Simulation summary

compound & space group & system & method & calculated minimum direct band gap [eV] & experiment \\
\hline
tetragonal MgO2Zn & #123 & - & HSE06@PBE & 4.574 & MgO2Zn (alloy, P63mc): band gap = 4.5 eV (film) \\
ZnO & F-43m & +1% uniaxial strain along [001] & PBE0@PBE & 3.160 & unstrained ZnO (zinc blende, F-43m): band gap = 3.27 eV \\
rocksalt magnesium oxide & - & (001) in-plane biaxial strain of -2.4% & HSE06@PBE & 6.741 & unstrained MgO (rock salt, Fm-3m): band gap = 7.7 eV \\
trigonal AlBNP & #156 & P = 8 GPa & HSE06 & 2.462 & - \\
delafossite silver indium oxide & - & - & PBE+U & 0.840 & smallest direct gap = 3.0 eV (3-layer polytype, powder, diffuse reflectance) \\
BaMg2Sb2 & P-3m1 & - & PBE & 1.550 & - \\
B3 aluminum phosphide & - & (001) in-plane biaxial strain of -0.5% & r2SCAN & 3.970 & unstrained AlP (zincblende, F-43m): smallest direct gap = 3.62 eV (300 K, excitonic gap, photoluminescence) \\
Ge2STe & R3m & +1.5% biaxial strain in the (0001) plane, other dimensions held & PBE0@PBE & 1.458 & - \\
cubic carbon & #227 & under biaxial strain of +2% in the (001) plane, other dimensions fixed & HSE06@PBE & 6.452 & unstrained C (diamond, Fd-3m): smallest direct gap = 7.35 eV \\
Al3SbAs2 & I-4m2 & - & GW (G0W0@PBE) & 1.957 & - \\
trigonal AlHSiSr & #156 & under biaxial strain of -2.25% in the (0001) plane, other dimensions fixed & PBE0@PBE & 2.526 & - \\
trigonal AlGaN2 & #156 & (0001) in-plane biaxial strain of -2.4% & RPBE & 2.707 & - \\
fluorite CdF2 & Fm-3m & - & HSE06@PBE & 5.624 & smallest direct gap = 8.4 eV \\
rock-salt PbSe & Fm-3m & +3% uniaxial strain along [001] & WC & 0.363 & unstrained PbSe (rocksalt, Fm-3m): smallest direct gap = 0.29 eV (300 K, direct) \\
rhombohedral BeSeTeZn & #160 & (0001) in-plane biaxial strain of -3% & HSE06@PBE & 2.408 & - \\
3C-silicon carbide & - & (001) in-plane biaxial strain of -1.2% & revTPSS & 4.382 & unstrained SiC (3C, F-43m): smallest direct gap = 6.0 eV (298 K) \\
tetragonal zirconium dioxide & #137 & uniaxially strained by +3% along [110], zero transverse strain & HSE06@PBE & 5.905 & ZrO2 (tetragonal, P42/nmc): smallest direct gap = 5.87 eV (film, nanostructure, 5 nm layers in Al2O3 nanolaminate, Al2O3 absorption subtracted, optical transmission and reflection) \\
rhombohedral strontium nitride hydride & #166 & uniaxially strained by +2.4% along [11-20], zero transverse strain & r²SCAN+D4 & 2.120 & - \\
AlN & F-43m & - & PBE & 4.319 & AlN (F-43m): smallest direct gap = 5.93 eV (film, spectroscopic ellipsometry) \\
zinc-blende ZnSe & F-43m & at 0.5 GPa & GW (G0W0@PBE) & 2.423 & ZnSe (cubic, F-43m) at ambient pressure: band gap = 2.67 eV (300 K) \\
rocksalt calcium telluride & #225 & - & PBEsol & 2.451 & - \\
half-Heusler PtSbSc & - & - & r2SCAN & 1.043 & - \\
Mg2ZnO3 & I4/mmm & +1.5% biaxial strain in the (001) plane & PBE+D3(BJ) & 3.228 & - \\
tetragonal C2SiTi & #115 & (110) in-plane biaxial strain of -2% & GW (G0W0@PBE) & 0.772 & - \\